Within r²SCAN, Zn3LaGe [I4mm, #107] is found to have a volume of 19.3 Å³ per atom.
Within r²SCAN, the point defect H_{i} in InPd7 [I4/mmm, #139] is found to have a binding energy of one added H atom of 0.23 eV, a volume that one added H atom takes up of 2.6 Å³ and a change of the cell's net moment with one H atom added of 0.00 μB.
The (110) surface of TiTaRu2 [Fm-3m] was studied in RPBE, where its adsorption energy of H by RPBE equals -0.75 eV, its adsorption energy of OH by RPBE equals -1.364 eV and its adsorption energy of H less that of OH by RPBE equals 0.62 eV.
Within r²SCAN, NiSmSi2 [Cmcm, #63] is found to have a volume of 16.7 Å³ per atom.
Within r²SCAN, Mo2ZrO8 [Pmn21, #31] is found to have a bulk modulus of 58 GPa. In experiments on Mo2ZrO8 (ε), the bulk modulus is 74 GPa.
Within r²SCAN+rVV10, Sn7Zr10 [P-31m, #162] is found to have a net magnetic moment of 0.00 μB per atom.
In2AgPSe2 [I-4m2, #119] was studied in r²SCAN+rVV10, where its density equals 5.42 g/cm³, its energy above competing phases equals 16 meV/atom and its cohesive energy equals 3.34 eV/atom.
ordered Mg0.5Cd0.5Se0.5S0.5 [Pca21, #29] was studied in a hybrid's calculation of manganese's light (HSE06 ΔSCF on r²SCAN+U's structure, scaled to measurement), where its energy of Mn²⁺'s emission equals 2.19 eV.
The (100) surface plane of Mo2TmNaO8 [P4/nnc, #126] was studied in r²SCAN, where its surface energy equals 0.34 J/m².
1T-HfS2 was studied in r²SCAN+rVV10, where its density equals 6.02 g/cm³, its energy above competing phases equals -87 meV/atom and its cohesive energy equals 6.10 eV/atom. In the lab, HfS2 (P-3m1) shows a density of 6.03 g/cm³.
CuV(PO4)2 [P21/m] was studied in r²SCAN+U, where its bulk modulus equals 55 GPa.
Within r²SCAN+rVV10, SnBa2Te3 [Pnma, #62] is found to have a bulk modulus of 30 GPa.
The (111) surface plane of antiperovskite CuCo3N was studied in r²SCAN, where its work function equals 5.29 eV.
Within HSE, ZnBaOTe [P63mc, #186] is found to have a calculated least direct gap of 2.97 eV.
TaZrC2 [I41/amd, #141] was studied in r²SCAN+rVV10, where its formation energy equals -0.90 eV per atom.
Pd3CeSe4 [Pm-3n, #223] was studied in r²SCAN+rVV10, where its formation energy equals -0.95 eV per atom.